Within a Pourbaix diagram (r²SCAN, with tabulated energies of ions and oxides), Ca3Sc2Si3O12 (space group Ia-3d) (pH: 14, window: concentration) is found to have a thermodynamic driving force for aqueous decomposition at pH 14 and a potential of 1 V of 0.00 eV per atom, a proportion of atoms other than O and H forming aqueous or gaseous species at 1 V and pH 14 of 0.0 %, a PBR based on oxygen-containing solid products (pH 14, 1 V) of 0.0 and a log10 solubility (mol/kg) at pH 14 and 1 V of -6.6.